PbAs2O6 in #162 by DFT-LDA -> volume 12.4 Å³/atom
CsVOBrCl3 in #1, under biaxial strain of +2% in the (100) plane by AM05 -> calculated Eg 0.95 eV
MgRh5 in P-62m, +2% biaxial strain in the (0001) plane by HSE06 hybrid DFT -> calculated Eg 0.00 eV
ZrSSe in #156, under biaxial strain of +1% in the (0001) plane by PET-MAD-S 1.6+D3(BJ) (machine-learned potential) -> E(ε) − E(0) 2.302 meV per atom, average in-plane stress (tensile positive) 1.483 GPa
CoB in I41/amd by MACE-MPA-0 (machine-learned potential) -> volume 7.9 Å³/atom; vs observed: CoB (Pnma): volume 7.86 Å³/atom (diffraction)
LiSbTe2 in #99 by RPA@r2SCAN -> formation energy -0.48 eV per atom
CaCu4As2 in #166, +6.75% shear deformation between [0001] and [1-100] by PET-OMAD-S (machine-learned potential) -> lowest zone-centre optic mode frequency (negative when imaginary) 59.73 cm^-1
HfVSnS6 in #146 by vdW-DF3-opt1 -> formation energy -1.01 eV per atom
V2Au in C2/m, -1.6% uniaxial strain along [001] by PET-OMat-S (machine-learned potential) -> volume 14.8 Å³/atom
Sc4Sb3Se in #65 by DFT (PBEsol) -> formation energy -1.16 eV per atom
AlInGaBAs4 in #6, external pressure of 6 GPa by vdW-DF2 -> lowest zone-centre optic mode frequency (negative when imaginary) 46.04 cm^-1
Cd3ZnSe4 in #160 by r2SCAN+rVV10 -> volume 26.8 Å³/atom